Simulation summary

At the PBEsol level, Hf₂CN (P4/mmm) (-1.6% isotropic strain within the (001) plane) shows a lowest optical phonon at the zone centre (negative if imaginary) of 161.7 cm⁻¹. According to PBEsol, Li₂SbNbO₆ (P4/m) has a formation energy of -2.05 eV per atom. At the MACE-MPA-0 (machine-learned potential) level, NdLaCo10 (Pmmm) (-1.5% biaxial strain in the (100) plane) shows an energy relative to the unstrained cell of 3.454 meV/atom and a mean in-plane stress, positive in tension of -2.647 GPa. At the PBEsol level, MnWPAs (P3m1) (remark: not the ground state) shows a net magnetic moment of 0.46 μB per atom. At the PBE level, MgCdGa₄O₈ (F4̄3m) ((001) biaxial strain, ε∥ = +2%, ε⊥ = 0) shows an energy relative to the unstrained cell of 8.622 meV/atom and a mean in-plane stress, positive in tension of 6.128 GPa. At the PBEsol level, MoWO₅ (Amm2) shows a density of 6.552 g/cm³, a mean distance to the nearest neighbour of 1.892 Å, a lattice constant a of 3.777 Å, a lattice constant b of 3.733 Å, a lattice constant c of 12.93 Å and a mean distance from the Mo site to its 6 nearest neighbours of 1.964 Å. At the PBEsol level, ScCo4Al8 (I4/mmm) (+1.6% biaxial strain in the (110) plane) shows a lattice constant a of 8.396 Å, a lattice constant c of 5.109 Å, a density of 4.581 g/cm³, a mean distance to the nearest neighbour of 2.511 Å, a shortest distance from Sc to its first shell of neighbours of 2.799 Å and a longest distance from Sc to its first shell of neighbours of 3.266 Å. At the PBE0@PBE level, β-Ge3N4 (P63/m) shows a calculated band gap of 4.17 eV. At the PBEsol level, a 2D sheet of PtPdS₄ (-3% in-plane biaxial strain) (remark: doubtful) shows a hole mass (harmonic mean over directions) of 2.189 m_e. According to GFN1-xTB (tight binding), Ga₂AlAs₃ (P3m1) (-1.6% isotropic strain within the (101̄0) plane) (remark: without LO-TO splitting) has a highest zone-center phonon frequency of 341 cm⁻¹. According to rev-vdW-DF2, paraelectric SbSI (-1.2% axial strain in the [010] direction) has an energy relative to the unstrained cell of 0.715 meV/atom and a uniaxial stress, positive in tension of -0.626 GPa. At the rev-vdW-DF2 level, rhombohedral CrBr₃ shows a lattice constant a of 6.322 Å, a lattice constant c of 18.22 Å, a density of 4.609 g/cm³ and a mean distance to the nearest neighbour of 2.503 Å. In experiments on it, a = 6.308, c = 18.35 Å (hexagonal axes) and the density is 4.75 g/cm³ (X-ray). According to SCAN, Mn₃CuO₄ (R3̄m) has a density of states within about 0.2 eV of the Fermi level of 0.341 states/eV per atom, a spin polarisation near the Fermi level of 99.80 % and a largest spin moment on one atom of 4.458 μB. At the PBEsol level, CsCl-type ScAl (+1.5% isotropic strain within the (111) plane) shows a volume of 19.2 Å³ per atom. According to revPBE, WMo₃N₄ (P6̄m2) (under +1.2% shear between [112̄0] and [11̄00]) has a density of states within about 0.2 eV of the Fermi level of 0.360 states/eV per atom. At the r2SCAN+rVV10 level, CdPbS2 (P3m1) (on the lattice of CdHgS2) shows a lowest optical phonon at the zone centre (negative if imaginary) of -38.72 cm⁻¹. At the LAK level, PdSi (I4/mcm) (remark: doubtful: it includes the strain energy of another functional's geometry) shows a formation energy of -0.27 eV per atom. Experiment gives PdSi (Pnma) a formation enthalpy of -57.7 kJ/mol (298 K). At the PBEsol level, L10 NiFe (P4/mmm) (at 5 GPa) (remark: without LO-TO splitting) shows a highest zone-center phonon frequency of 314 cm⁻¹. According to PBE+D3(BJ), beta-quartz SiO₂ (remark: doubtful) has a hole mass (harmonic mean over directions) of 2.806 m_e. According to PBE, ScAl₃N₄ (Pm3̄m) has a hole mass (harmonic mean over directions) of 0.424 m_e. According to MACE-MPA-0 (machine-learned potential), Fe₈Co₅Ni₃ (P2/m) (remark: doubtful: it relaxed to a cell whose proportions differ from the given one's by over 8%) has a formation energy of -0.01 eV per atom. At the PBE level, Al₂PAs (Cm) shows a calculated band gap of 1.46 eV. At the GW (G0W0@PBE) level, Ga₃AlP₂Sb₂ (Amm2) shows a calculated smallest direct gap of 0.725 eV. According to MACE-MPA-0 (machine-learned potential), In₃Te₂S (I4/mmm) (at a pressure of 3 GPa) has a volume of 27.0 Å³ per atom. At the PBE level, ScIn₃N₄ (Pm3̄m) ((001) biaxial strain, ε∥ = -4.5%, ε⊥ = 0) shows a lowest optical phonon at the zone centre (negative if imaginary) of 101.5 cm⁻¹. At the SevenNet-0 (machine-learned potential) level, Ag₅NiSn₂ (Pm) shows a volume of 18.4 Å³ per atom. According to PBE, hexagonal CdTe has a volume of 36.2 Å³ per atom. Measurements on CdTe (F-43m) find a volume of 34.01 Å³/atom (diffraction). At the r²SCAN level, PbSc2B2O7 (R32) (-2% uniaxial strain along [0001]) shows a mean transverse strain of 0.702 %. According to PET-OMat-S (machine-learned potential), tetragonal TlSe has a formation energy of -0.29 eV per atom. When it is measured, the formation enthalpy is -61.3 kJ/mol (298 K). According to PBE+D3(BJ), TaWSSe₃ (P3m1) has a volume of 19.9 Å³ per atom. According to PBE, ferroelectric LiNbO3 (R3c) (at 6 GPa) (remark: doubtful) has a hole mass (harmonic mean over directions) of 1.808 m_e. At the PBEsol level, AgAuSn (I4/mmm) (+1.5% axial strain in the [110] direction) shows a density of states within about 0.2 eV of the Fermi level of 0.349 states/eV per atom and a uniaxial stress, positive in tension of 1.573 GPa.